formula & space group & system & experiment & theory & computed energy gap [eV] \\
\hline
B2S2Te & - & sheet, two layers, turned 180°, S over S & - & revPBE+D3(BJ) & 0.0 \\
rhombohedral Hf3Zr3C2N2 & R3 & 1 + 1 superlattice & - & GGA-PBE & 0.0 \\
WTeO6 & R-3 & 1 + 1 superlattice & - & GGA-PBEsol & 1.9 \\
Ba2F2IBr & P4mm & 1 + 1 superlattice & - & HSE06@PBE & 5.4 \\
A15 Nb3Ga & Pm-3n & - & band gap 0 eV (a metal, no gap) & LDA & 0.0 \\
fcc La & - & - & band gap 0 eV (a metal, no gap) & PBE+D3 & 0.0 \\
monoclinic ordered Sn0.5Ge0.5S & Cm & - & - & GW (G0W0 from PBE) & 0.3 \\
diamond cubic Si & Fd-3m & - & band gap 1.1 eV (diamond structure, 0 K) & PBE0 & 1.9 \\